[vdW-DF3-opt2] orthorhombic LiFePO4 [Pnma]: lattice constant a = 10.260 Å, lattice constant b = 5.990 Å, lattice constant c = 4.682 Å [measured: a = 10.322, b = 6.003, c = 4.686 Å (olivine, Pnma setting, powder XRD refinement, on the paper's own axes)]
[r2SCAN0] Gd4GaSbS9 [Aea2]: calculated least direct gap = 4.12 eV [measured: band gap 2.41 eV (orthorhombic)]
[PBE] orthorhombic Sr2Nb2O7 [Cmc2_1]: volume = 14.3 Å³ per atom [measured: volume 13.58 Å³/atom (diffraction)]
[revPBE+D3] rocksalt MnS (remark: D3 may have made this false): volume = 15.9 Å³ per atom [measured: volume 17.82 Å³/atom (diffraction)]
[optB88-vdW] cubic ZrB12 [Fm-3m]: volume = 7.8 Å³ per atom [measured: volume 7.82 Å³/atom (293 K, diffraction)]
[HSEsol] trigonal Te [P3121]: calculated least direct gap = 0.67 eV [measured: band gap 0.33 eV (298 K)]
[DD-r2SCANH] monoclinic Ca5(BO3)3F [Cm], on the r2SCAN structure: calculated band gap = 8.07 eV
[revPBE+D3] monoclinic FePS3 [C2/m] (remark: D3 may have made this false): calculated least direct gap = 0.30 eV
[vdW-DF2] monoclinic Li3NiCoMnO6 [C2] (remark: without LO-TO splitting): top optical phonon = 551 cm⁻¹
[RPA] AuCu3-type TmIn3, on the r2SCAN structure (remark: from fcc In): energy of formation = -0.42 eV per atom
[r2SCAN-L] rutile-type ZnF2: volume = 11.7 Å³ per atom [measured: volume 11.56 Å³/atom (diffraction)]
[SCAN] cubic Laves phase LuIr2: volume = 16.9 Å³ per atom [measured: volume 17.30 Å³/atom (diffraction)]